Relaxed structures from a DFT study of interstitial Pd in Pb2ZrTiO6 (R3m)

They can include metastable forms and reference structures, such as a clean host or a free molecule. Learned potentials proposed many of the starting structures, and made any amorphous part.

A periodic cell (O36Pb12PdTi6Zr6), relaxed in r2SCAN:
61
Lattice="5.7339 -6.621 -4.7477 -2.867 8.2762 -4.7477 5.7339 6.621 4.7477" pbc="T T T"
O 4.232 2.448 -7.647
Pb 3.372 4.779 -7.173
Ti 2.842 1.654 -6.304
O 4.442 0.922 -5.29
O 3.006 3.296 -5.301
O 7.115 5.838 -5.17
O 4.283 5.93 -5.203
O 1.3 5.814 -5.109
Pb 5.674 3.147 -4.835
Zr 8.598 4.955 -3.97
Pd 4.286 -2.55 -3.928
Zr 5.717 -0.075 -3.942
Zr 2.835 4.949 -3.897
O 4.282 8.829 -2.976
O 7.286 -0.913 -2.906
O 1.51 3.869 -2.867
O 4.452 4.017 -2.906
O 5.869 1.67 -2.806
O 7.234 3.989 -2.792
O 1.551 8.953 -2.83
O 7.218 8.967 -2.774
O 4.253 -0.838 -2.688
O 0.153 1.62 -2.663
O 8.721 6.614 -2.688
Pb 8.397 1.634 -2.563
Pb 2.724 1.678 -2.584
O 2.949 6.547 -2.64
Pb -0.118 6.594 -2.611
Pb 5.474 6.667 -2.6
O 5.432 11.365 -2.416
Ti 0.043 3.318 -1.57
Ti 2.885 -1.664 -1.521
Ti 8.704 -1.626 -1.513
Ti 5.682 3.265 -1.539
Ti 2.851 8.281 -1.511
O 0.395 5.163 -0.805
Pb 8.142 5.165 -0.683
O 2.706 0.048 -0.593
O 8.52 0.044 -0.603
O 5.732 4.95 -0.587
O 3.089 9.999 -0.636
O 4.329 2.466 -0.542
O 7.146 2.488 -0.469
O 10.113 2.464 -0.54
O 4.422 7.546 -0.528
O 4.193 12.639 -0.453
O 1.482 2.618 -0.449
O 7.319 7.454 -0.398
O 1.59 7.616 -0.35
Pb 5.67 9.966 -0.288
Pb 0.193 0.021 -0.213
Pb 5.922 -0.048 -0.208
Pb 2.732 4.915 -0.2
Zr 2.998 1.614 0.83
Zr 8.641 1.642 0.856
Zr 5.692 6.637 0.878
O 7.208 5.582 1.842
O 4.509 10.756 1.856
O 2.87 3.326 2.001
O 4.283 5.716 1.989
Pb 5.914 3.434 2.165

A periodic cell (O36Pb12PdTi6Zr6), relaxed in r2SCAN with forces of up to 0.17 eV/Å left:
61
Lattice="5.7339 -6.621 -4.7477 -2.867 8.2762 -4.7477 5.7339 6.621 4.7477" pbc="T T T"
O 3.106 0.014 -7.573
O 4.19 2.496 -7.634
Ti 2.823 1.666 -6.338
Pd 1.494 4.192 -6.242
O 4.305 0.798 -5.318
O 4.383 5.739 -5.263
O 7.193 5.859 -5.282
O 5.561 -1.719 -5.209
O 2.968 3.167 -5.15
O 1.408 6.207 -5.029
Pb 2.994 -1.547 -4.869
Pb 5.581 3.427 -4.84
Zr 5.752 0.086 -3.932
Zr 2.804 5.01 -3.906
Zr 8.534 4.968 -3.89
Pb 6.189 -3.063 -3.079
O 7.178 8.595 -3.063
O 7.194 -0.888 -2.854
O 4.161 -0.779 -2.851
O 5.668 1.782 -2.862
O 4.307 4.065 -2.851
O 1.503 8.942 -2.868
O 7.015 4.156 -2.826
O 3.066 6.713 -2.819
O 4.242 9.098 -2.838
O 1.334 4.189 -2.745
Pb -0.168 6.574 -2.558
Pb 3.05 1.766 -2.548
Pb 5.65 6.653 -2.524
Pb 8.686 1.598 -2.432
Ti 0.053 3.313 -1.582
Ti 2.786 8.246 -1.564
Ti 8.644 -1.656 -1.505
Ti 2.912 -1.56 -1.475
Ti 5.795 3.321 -1.499
O 8.463 0 -0.596
O 2.683 0.093 -0.604
O 4.305 2.431 -0.58
O 7.214 7.35 -0.569
O 2.878 9.906 -0.555
O 10.07 2.359 -0.549
O 7.163 2.494 -0.531
O 1.386 2.573 -0.456
O 5.583 4.919 -0.488
O 1.485 7.364 -0.549
O 4.312 7.466 -0.523
O 4.337 12.384 -0.542
Pb 0.083 0.02 -0.167
Pb 3.067 5.065 -0.17
Pb 5.857 0 -0.132
Pb 5.292 9.701 -0.053
Zr 2.945 1.634 0.836
Zr 8.683 1.631 0.868
Zr 5.81 6.602 0.859
O 2.896 3.414 1.875
O 8.605 3.39 1.926
O 7.18 5.624 1.91
O 4.181 5.84 1.898
O 5.761 8.344 1.935
O 4.313 10.665 1.934
Pb 5.951 3.373 2.258

A periodic cell (O78Pb26PdTi13Zr13, charge +2), relaxed in r2SCAN:
131
Lattice="11.4679 -3.3105 4.7477 8.6009 1.6552 -9.4954 2.867 8.2762 9.4954" pbc="T T T"
O 9.984 2.446 -7.622
Ti 8.648 1.641 -6.269
O 7.197 0.837 -5.336
O 10.069 0.847 -5.314
O 12.938 0.856 -5.314
O 15.82 0.869 -5.316
O 8.583 3.327 -5.336
Pb 11.598 3.293 -4.813
Zr 11.536 0.011 -3.869
Zr 17.256 0.014 -3.877
Zr 8.727 4.933 -3.89
O 13.018 -0.906 -2.887
O 15.716 -0.881 -2.9
O 18.752 -0.888 -2.881
O 5.726 1.802 -2.913
O 11.498 1.754 -2.873
O 17.24 1.764 -2.87
O 7.113 4.116 -2.909
O 10.165 4.051 -2.863
O 12.854 4.096 -2.884
Pb 8.777 1.62 -2.471
Pb 14.429 1.72 -2.519
Pb 11.576 6.67 -2.46
Ti 17.232 3.334 -1.558
Ti 14.378 -1.654 -1.537
Ti 5.831 3.232 -1.545
Ti 11.509 3.352 -1.51
O 2.862 0.006 -0.563
O 8.651 0.016 -0.559
O 14.355 -0.016 -0.587
O 4.371 2.418 -0.584
O 7.208 2.47 -0.589
O 10.09 2.465 -0.573
O 12.939 2.498 -0.595
O 15.798 2.479 -0.598
O 11.461 4.983 -0.583
O 12.957 7.425 -0.578
O 10.112 7.492 -0.572
O 18.637 2.501 -0.543
O 17.175 4.963 -0.541
Pb 11.458 0.016 -0.071
Pb 5.818 0.07 -0.06
Pb 17.365 0.078 -0.103
Pb 8.665 5.048 -0.068
Pb 14.495 5.059 -0.098
Pb 0.058 0.018 -0.04
Zr 14.293 1.622 0.732
Zr 2.929 1.641 0.874
Zr 8.656 1.694 0.872
Zr 11.521 6.637 0.864
Pb 17.778 3.631 1.697
O 12.824 0.8 1.84
O 15.708 5.792 1.843
O 11.494 -1.532 1.876
O 4.393 0.746 1.89
O 7.09 0.848 1.861
O 10.136 0.785 1.894
O 15.823 0.787 1.906
O 2.855 3.387 1.932
O 8.606 3.443 1.853
O 14.354 3.373 1.895
O 20.144 3.417 1.858
O 13.009 5.698 1.862
O 7.26 5.753 1.854
O 9.966 5.779 1.852
O 18.764 5.789 1.865
O 11.534 8.381 1.877
Pb 8.662 -1.654 2.288
Pb 14.401 -1.61 2.316
Pb 5.839 3.348 2.281
Pb 11.517 3.348 2.307
Pb 8.63 8.296 2.277
Pb 14.418 8.383 2.292
Pd 15.777 2.476 3.04
Ti 5.798 0.027 3.245
Ti 11.47 0.004 3.216
Ti 8.633 4.997 3.219
Ti 14.301 5.071 3.213
Ti 20.158 5.004 3.264
O 10.044 4.142 4.148
O 10.073 -0.821 4.171
O 12.947 -0.782 4.175
O 17.21 1.606 4.202
O 5.746 1.681 4.172
O 11.502 1.67 4.186
O 7.189 4.15 4.154
O 4.325 4.158 4.202
O 12.895 4.189 4.166
O 15.751 4.161 4.185
O 18.72 4.159 4.162
O 8.616 6.631 4.177
O 14.353 6.642 4.173
O 20.113 6.659 4.16
Pb 8.635 1.677 4.675
Pb 17.29 6.62 4.679
Pb 5.834 6.656 4.684
Pb 11.496 6.691 4.708
Pb 13.974 1.493 4.821
Zr 5.778 3.346 5.613
Zr 17.221 3.309 5.581
Zr 11.448 3.383 5.621
Zr 8.638 8.311 5.599
O 7.248 2.395 6.616
O 9.924 2.488 6.608
O 5.783 5.077 6.631
O 11.45 5.113 6.626
O 17.219 5.062 6.576
O 4.422 7.39 6.628
O 7.123 7.421 6.624
O 10.139 7.442 6.621
O 12.837 7.445 6.622
O 12.921 2.467 6.688
O 15.688 2.482 6.667
Pb 14.447 4.95 7.019
Pb 8.66 5.054 7.039
Pb 11.539 -0.004 7.08
Ti 14.427 1.666 7.997
Ti 11.514 6.645 7.992
Ti 5.773 6.651 7.982
O 12.924 0.841 8.927
O 7.194 5.8 8.922
O 10.038 5.846 8.904
O 12.912 5.782 8.926
O 15.802 5.764 8.893
O 18.651 5.757 8.884
O 14.293 3.316 8.954
Pb 11.772 3.38 9.32
Zr 14.419 5.001 10.371
Zr 8.647 5.063 10.353
O 12.872 4.121 11.354
O 8.659 6.76 11.39

A periodic cell (O78Pb26PdTi13Zr13), relaxed in r2SCAN:
131
Lattice="11.4679 -3.3105 4.7477 8.6009 1.6552 -9.4954 2.867 8.2762 9.4954" pbc="T T T"
O 9.95 2.437 -7.613
Ti 8.565 1.64 -6.233
O 15.735 0.741 -5.331
O 10.021 0.847 -5.286
O 7.136 0.861 -5.304
O 12.878 0.85 -5.289
O 8.623 3.313 -5.319
Pb 11.497 3.259 -4.789
Zr 11.444 -0.027 -3.876
Zr 17.193 0.005 -3.864
Zr 8.643 4.905 -3.908
O 12.99 -0.883 -2.881
O 15.693 -0.906 -2.854
O 18.728 -0.851 -2.865
O 5.75 1.761 -2.872
O 17.128 1.769 -2.902
O 7.067 4.119 -2.854
O 10.169 4.084 -2.895
O 11.457 1.718 -2.825
O 12.891 4.008 -2.824
Pb 11.319 6.757 -2.485
Pb 8.516 1.517 -2.45
Pb 14.26 1.624 -2.428
Ti 17.293 3.285 -1.592
Ti 14.309 -1.638 -1.476
Ti 5.72 3.233 -1.481
Ti 11.393 3.274 -1.5
O 8.707 0.014 -0.568
O 14.303 -0.003 -0.553
O 15.801 2.339 -0.631
O 7.132 2.382 -0.565
O 4.269 2.471 -0.565
O 18.637 2.461 -0.574
O 11.438 4.963 -0.577
Pb 13.873 5.249 -0.572
O 12.838 7.467 -0.592
O 2.86 -0.04 -0.491
O 9.993 2.524 -0.538
O 12.869 2.484 -0.508
O 9.991 7.418 -0.542
Pb 5.74 -0.055 -0.025
Pb 11.467 -0.018 -0.033
Pb 17.139 0.002 -0.036
Pb 8.594 4.96 0.02
Pd 15.896 3.993 0.597
Zr 8.605 1.649 0.893
Zr 2.88 1.666 0.897
Zr 14.315 1.733 0.919
Zr 17.181 6.596 0.866
Zr 11.412 6.651 0.91
O 12.857 0.609 1.84
O 12.98 5.704 1.788
O 11.38 -1.584 1.904
O 7.128 0.643 1.866
O 15.804 0.726 1.891
O 4.403 0.809 1.914
O 10.148 0.816 1.901
O 2.769 3.404 1.907
O 8.471 3.406 1.883
O 20.012 3.362 1.895
O 9.94 5.716 1.927
O 7.256 5.795 1.886
O 18.771 5.797 1.875
O 11.48 8.379 1.909
O 15.713 5.665 1.996
Pb 8.548 -1.602 2.285
Pb 14.266 -1.493 2.26
O 13.931 3.136 2.35
Pb 5.733 3.406 2.269
Pb 11.555 3.377 2.291
Pb 8.489 8.291 2.328
Pb 14.313 8.274 2.303
Pb 17.589 3.053 2.406
Ti 14.347 4.937 3.215
Ti 5.713 -0.01 3.256
Ti 11.457 0.021 3.251
Ti 8.582 4.973 3.279
Ti 20.063 5.03 3.27
O 7.078 4.189 4.149
O 14.3 6.648 4.145
O 12.878 -0.877 4.179
O 10.015 -0.754 4.207
O 5.804 1.617 4.204
O 11.601 1.686 4.156
O 4.253 4.056 4.2
O 18.63 4.197 4.245
O 8.576 6.625 4.213
O 20.111 6.634 4.197
O 17.235 1.58 4.257
O 9.902 4.074 4.259
O 15.62 4.095 4.33
O 12.72 4.4 4.271
Pb 14.325 1.724 4.629
Pb 11.496 -3.255 4.726
Pb 8.616 1.667 4.667
Pb 5.681 6.609 4.716
Pb 11.532 6.566 4.694
Pb 17.186 6.633 4.709
Zr 5.728 3.29 5.588
Zr 11.475 3.34 5.625
Zr 8.588 8.259 5.637
Zr 17.163 3.329 5.651
O 10.027 2.264 6.561
O 13.049 2.546 6.622
O 7.332 2.558 6.638
O 5.702 5.039 6.62
O 12.834 7.3 6.615
O 4.382 7.408 6.639
O 15.759 2.335 6.705
O 11.29 5.052 6.71
O 17.192 5.054 6.676
O 7.079 7.386 6.669
O 10.141 7.519 6.693
Pb 11.565 -0.031 7.012
Pb 8.527 4.939 7.006
Pb 14.306 4.974 7.064
Ti 14.344 1.653 7.994
Ti 11.42 6.596 8.027
Ti 5.729 6.705 7.983
O 8.959 3.426 8.779
O 12.865 0.868 8.929
O 7.104 5.699 8.928
O 12.854 5.718 8.944
O 14.409 3.289 8.956
O 15.731 5.824 8.951
O 18.614 5.804 8.959
O 9.989 5.979 9.044
Pb 11.415 3.272 9.422
Zr 14.307 4.971 10.379
O 12.88 3.978 11.425
O 8.484 6.671 11.392

A periodic cell (O78Pb26PdTi13Zr13, charge +1, atomic moments summing to 1 μB), relaxed in r2SCAN:
131
Lattice="11.4679 -3.3105 4.7477 8.6009 1.6552 -9.4954 2.867 8.2762 9.4954" pbc="T T T"
O 9.909 2.498 -7.627
Ti 8.571 1.66 -6.255
O 7.155 0.827 -5.324
O 12.899 0.809 -5.33
O 10.032 0.885 -5.316
O 15.775 0.872 -5.333
O 8.57 3.323 -5.336
Pb 11.48 3.292 -4.825
Zr 11.433 0.003 -3.884
Zr 17.161 0.016 -3.874
Zr 8.631 4.923 -3.932
O 12.952 -0.898 -2.889
O 15.657 -0.859 -2.867
O 18.684 -0.882 -2.888
O 5.797 1.761 -2.876
O 11.525 1.771 -2.881
O 17.217 1.777 -2.893
O 7.057 4.149 -2.883
O 10.138 4.066 -2.91
O 12.866 4.102 -2.845
Pb 8.493 1.573 -2.465
Pb 14.236 1.691 -2.47
Pb 11.239 6.784 -2.523
Ti 17.259 3.281 -1.604
Ti 14.305 -1.633 -1.507
Ti 5.701 3.266 -1.502
Ti 11.386 3.281 -1.535
Pb 13.827 5.251 -0.739
O 2.827 0.024 -0.573
O 8.576 0.016 -0.577
O 14.263 0.007 -0.579
O 15.799 2.383 -0.612
O 4.293 2.463 -0.58
O 7.148 2.47 -0.583
O 10.015 2.474 -0.581
O 12.886 2.513 -0.58
O 18.645 2.504 -0.588
O 11.426 4.976 -0.586
O 10.025 7.501 -0.581
O 12.883 7.455 -0.599
Pb 17.158 0.022 -0.055
Pb 5.721 0.027 -0.043
Pb 11.428 -0.001 -0.05
Pb 8.588 4.983 0
Pd 15.779 4.136 0.706
Zr 2.848 1.671 0.878
Zr 8.59 1.68 0.872
Zr 14.29 1.661 0.857
Zr 11.43 6.673 0.886
O 12.794 0.751 1.845
O 11.472 -1.564 1.886
O 10.08 0.741 1.87
O 15.798 0.714 1.853
O 4.372 0.78 1.863
O 7.08 0.794 1.871
O 2.859 3.428 1.858
O 8.578 3.435 1.854
O 20.072 3.377 1.874
O 7.227 5.76 1.875
O 9.918 5.772 1.87
O 12.922 5.751 1.87
O 18.733 5.759 1.857
O 11.496 8.411 1.877
O 14.223 3.334 2.036
O 15.682 5.891 2.025
Pb 8.568 -1.521 2.285
Pb 14.246 -1.533 2.273
Pb 5.726 3.351 2.251
Pb 11.552 3.457 2.271
Pb 14.273 8.227 2.289
Pb 8.52 8.308 2.3
Pb 17.59 3.085 2.387
Ti 5.698 0 3.232
Ti 11.443 0.049 3.246
Ti 8.591 4.991 3.245
Ti 14.342 4.98 3.242
Ti 20.045 5.062 3.252
O 7.159 4.128 4.141
O 10.031 -0.797 4.188
O 12.901 -0.796 4.161
O 17.194 1.623 4.214
O 5.698 1.656 4.157
O 11.475 1.689 4.153
O 4.297 4.153 4.156
O 10.01 4.167 4.179
O 12.843 4.21 4.193
O 18.661 4.173 4.222
O 8.558 6.639 4.175
O 14.239 6.655 4.189
O 20.067 6.667 4.17
O 15.71 4.2 4.266
Pb 11.426 -3.238 4.709
Pb 8.589 1.674 4.653
Pb 14.318 1.705 4.689
Pb 11.486 6.612 4.695
Pb 17.132 6.613 4.698
Pb 5.681 6.66 4.682
Zr 5.734 3.314 5.535
Zr 11.454 3.343 5.605
Zr 17.165 3.336 5.635
Zr 8.582 8.285 5.604
O 9.954 2.405 6.59
O 15.673 2.438 6.629
O 7.251 2.45 6.604
O 12.976 2.45 6.605
O 5.787 5.026 6.644
O 11.473 5.081 6.636
O 17.221 5.071 6.646
O 4.369 7.373 6.595
O 7.062 7.402 6.618
O 10.097 7.421 6.632
O 12.787 7.439 6.63
Pb 11.51 0.006 7.002
Pb 8.484 5.017 7.029
Pb 14.281 4.982 7.041
Ti 14.328 1.675 7.979
Ti 11.425 6.623 7.99
Ti 5.72 6.721 7.962
O 12.904 0.818 8.909
O 8.696 3.346 8.877
O 14.325 3.313 8.918
O 7.152 5.823 8.915
O 10.022 5.819 8.941
O 12.883 5.805 8.931
O 15.755 5.779 8.922
O 18.619 5.829 8.936
Pb 11.402 3.345 9.429
Zr 8.585 5.012 10.366
Zr 14.313 4.999 10.352
O 12.84 4.032 11.365
O 8.632 6.746 11.36

A periodic cell (O78Pb26PdTi13Zr13, charge +3, atomic moments summing to 0.9 μB), relaxed in r2SCAN:
131
Lattice="11.4679 -3.3105 4.7477 8.6009 1.6552 -9.4954 2.867 8.2762 9.4954" pbc="T T T"
O 10.01 2.455 -7.631
Ti 8.661 1.649 -6.278
O 7.222 0.822 -5.347
O 10.09 0.855 -5.325
O 12.96 0.858 -5.317
O 8.582 3.323 -5.342
Pb 11.602 3.288 -4.816
Zr 11.542 0.009 -3.87
Zr 17.274 0.021 -3.88
Zr 8.728 4.914 -3.916
O 13.043 -0.878 -2.89
O 15.736 -0.863 -2.9
O 18.772 -0.892 -2.89
O 5.769 1.807 -2.931
O 11.53 1.769 -2.889
O 17.277 1.765 -2.87
O 7.109 4.145 -2.901
O 10.181 4.066 -2.875
O 12.866 4.117 -2.892
Pb 8.763 1.589 -2.477
Pb 14.417 1.68 -2.535
Pb 11.612 6.625 -2.469
Ti 5.85 3.209 -1.553
Ti 14.387 -1.67 -1.543
Ti 11.514 3.343 -1.521
Ti 17.24 3.333 -1.531
O 2.857 0.01 -0.575
O 8.653 0.016 -0.563
O 14.362 -0.024 -0.594
O 4.409 2.38 -0.598
O 7.234 2.478 -0.589
O 10.108 2.46 -0.582
O 12.953 2.501 -0.611
O 15.802 2.463 -0.605
O 11.48 4.983 -0.592
O 12.965 7.424 -0.59
O 10.108 7.479 -0.576
O 18.641 2.506 -0.525
O 17.17 4.949 -0.521
Pb 5.841 0.05 -0.067
Pb 11.473 -0.008 -0.096
Pb 17.366 0.082 -0.116
Pb 8.687 5.045 -0.076
Pb 14.5 5.042 -0.113
Pb 0.091 0.016 -0.04
Zr 14.296 1.612 0.708
Zr 2.956 1.632 0.857
Zr 8.675 1.696 0.868
Zr 11.532 6.631 0.855
O 12.822 0.801 1.815
O 20.112 3.415 1.827
O 18.74 5.724 1.847
O 7.276 5.751 1.846
O 11.546 -1.546 1.883
O 4.426 0.757 1.886
O 7.127 0.822 1.856
O 10.15 0.77 1.898
O 15.812 0.779 1.922
O 2.9 3.43 1.853
O 8.623 3.44 1.851
O 14.356 3.358 1.902
Pb 17.836 3.612 1.851
O 13.021 5.697 1.852
O 9.986 5.773 1.85
O 15.697 5.786 1.853
O 11.557 8.382 1.861
Pb 8.644 -1.586 2.281
Pb 14.411 -1.613 2.294
Pb 11.553 3.347 2.29
Pb 5.859 3.353 2.266
Pb 8.66 8.303 2.279
Pb 14.413 8.381 2.289
Pd 15.748 2.454 3.059
Ti 5.802 0.03 3.239
Ti 11.487 -0.004 3.181
Ti 8.645 4.994 3.212
Ti 14.304 5.084 3.207
Ti 20.205 5.032 3.254
O 18.71 4.125 4.109
O 7.201 4.161 4.147
O 7.244 -0.785 4.172
O 10.11 -0.826 4.166
O 13.016 -0.721 4.166
O 17.184 1.599 4.205
O 5.785 1.68 4.169
O 11.592 1.668 4.182
O 10.051 4.126 4.15
O 15.747 4.143 4.178
O 4.336 4.154 4.183
O 12.9 4.199 4.162
O 8.64 6.632 4.168
O 20.103 6.649 4.162
O 14.361 6.65 4.174
Pb 8.632 1.682 4.692
Pb 17.311 6.649 4.674
Pb 5.833 6.652 4.677
Pb 11.511 6.703 4.702
Pb 13.96 1.486 4.81
Zr 5.797 3.336 5.605
Zr 17.244 3.317 5.583
Zr 11.443 3.402 5.603
Zr 8.648 8.301 5.59
O 7.288 2.417 6.609
O 12.965 2.443 6.612
O 9.971 2.476 6.635
O 5.792 5.075 6.622
O 11.495 5.109 6.633
O 17.238 5.079 6.56
O 4.427 7.38 6.614
O 7.134 7.423 6.619
O 10.148 7.432 6.621
O 12.842 7.47 6.628
O 15.708 2.523 6.678
Pb 14.465 4.91 7.002
Pb 8.652 5.05 7.04
Pb 11.496 0.029 7.057
Ti 14.437 1.666 7.989
Ti 5.775 6.648 7.969
Ti 11.524 6.635 7.993
O 12.933 0.836 8.895
O 14.283 3.317 8.932
O 7.204 5.8 8.913
O 10.062 5.815 8.909
O 12.93 5.802 8.94
O 15.816 5.752 8.887
O 18.675 5.768 8.878
Pb 11.727 3.38 9.318
Zr 8.635 5.046 10.349
Zr 14.416 4.989 10.363
O 12.854 4.113 11.351
O 8.689 6.748 11.388

A periodic cell (O36Pb12PdTi6Zr6, charge +2), relaxed in r2SCAN:
61
Lattice="5.7339 -6.621 -4.7477 -2.867 8.2762 -4.7477 5.7339 6.621 4.7477" pbc="T T T"
O 4.219 2.452 -7.508
Ti 2.855 1.644 -6.252
O 2.781 3.323 -5.283
O 7.216 5.894 -5.306
O 5.587 -1.643 -5.21
O 4.199 0.874 -5.197
O 4.367 5.816 -5.172
O 1.414 5.862 -5.235
Pb 3.127 -1.737 -4.984
Pb 5.707 3.26 -4.778
Pd -0.007 5.014 -4.008
Zr 8.525 4.944 -3.923
Zr 2.892 4.967 -3.894
Zr 5.792 -0.057 -3.822
O 8.483 6.745 -2.85
O 1.475 9.111 -2.857
O 4.178 -0.795 -2.811
O 5.588 1.769 -2.825
O 1.333 4.144 -2.756
O 4.305 4.093 -2.81
O 6.982 4.187 -2.835
O 2.797 6.753 -2.819
O 4.225 9.121 -2.758
O 7.214 9.185 -2.828
O 7.233 -0.857 -2.738
Pb 8.84 1.503 -2.614
Pb 5.781 6.389 -2.552
Pb 5.487 -3.492 -2.549
Pb 3.036 1.668 -2.543
Pb -0.025 7.085 -2.305
Ti 2.808 -1.566 -1.648
Ti 8.52 -1.68 -1.508
Ti 0.011 3.281 -1.507
Ti 5.718 3.281 -1.476
Ti 2.844 8.247 -1.526
Pb 5.696 9.418 -0.772
O 5.58 4.993 -0.551
O 7.088 7.468 -0.565
O 2.767 9.969 -0.561
O 2.95 0.032 -0.532
O 8.722 0.027 -0.548
O 1.362 2.537 -0.486
O 4.245 2.532 -0.522
O 7.07 2.53 -0.481
O 9.961 2.597 -0.535
O 1.389 7.545 -0.454
O 4.209 7.501 -0.472
O 4.329 12.465 -0.473
Pb 5.501 -0.058 -0.094
Pb 11.283 -0.132 -0.127
Pb 3.006 4.946 -0.114
Zr 8.501 1.661 0.744
Zr 2.753 1.7 0.822
Zr 5.778 6.591 0.889
O 2.968 3.431 1.918
O 8.717 3.42 1.911
O 4.164 5.84 1.86
O 7.193 5.745 2.004
O 5.598 8.343 1.973
O 4.323 10.784 1.951
Pb 5.536 3.174 2.226

A periodic cell (O36Pb12PdTi6Zr6, charge +4), relaxed in r2SCAN with forces of up to 0.14 eV/Å left:
61
Lattice="5.7339 -6.621 -4.7477 -2.867 8.2762 -4.7477 5.7339 6.621 4.7477" pbc="T T T"
O 4.158 2.444 -7.624
Ti 2.974 1.635 -6.31
O 5.821 -1.633 -5.356
O 2.826 3.379 -5.347
O 4.23 5.923 -5.3
O 4.24 0.892 -5.206
Pb 0.583 3.453 -5.174
O 1.308 5.653 -5.23
O 7.075 5.759 -5.219
O 4.354 -3.989 -5.09
Pb 5.873 3.234 -4.84
Zr 5.622 -0.058 -3.965
Zr 2.996 5.017 -3.885
Zr 8.556 5.062 -3.859
O 1.402 3.95 -2.96
O 7.314 -0.705 -2.9
O 4.185 8.951 -2.876
O 4.24 -0.998 -2.811
O 5.868 1.685 -2.831
O 4.346 3.964 -2.836
O 7.052 4.09 -2.844
O 2.691 6.675 -2.784
O 1.479 9.093 -2.805
O 8.458 6.727 -2.74
O 7.12 9.057 -2.694
Pb 0.163 6.531 -2.597
Pb 5.889 -3.276 -2.53
Pb 2.881 1.871 -2.53
Pb 5.906 6.817 -2.452
Pb 8.081 1.394 -2.367
Ti 2.754 8.256 -1.637
Ti 8.676 -1.713 -1.522
Ti 2.877 -1.597 -1.484
Ti 5.7 3.41 -1.524
Ti -0.006 3.291 -1.449
O 8.582 0.062 -0.626
O 1.416 2.392 -0.592
O 7.171 2.455 -0.583
O 1.35 7.515 -0.576
O 2.87 -0.057 -0.451
O 4.318 2.476 -0.535
O 5.775 4.969 -0.525
O 7.091 7.604 -0.462
O 2.84 9.904 -0.471
O 4.198 12.511 -0.494
O 4.168 7.438 -0.421
Pb 0.157 0.062 -0.203
Pb 5.735 0.069 -0.121
Pb 8.621 4.798 -0.089
Pb 2.897 5.083 -0.047
Zr 2.896 1.7 0.846
Pd 4.168 9.056 0.799
Zr 8.622 1.646 0.886
Zr 5.803 6.563 0.88
O 2.675 3.429 1.917
O 4.277 5.607 1.911
O 8.408 3.349 1.963
O 7.226 5.734 1.975
O 5.553 8.293 2.036
O 4.315 10.684 1.976
Pb 5.913 3.405 2.283
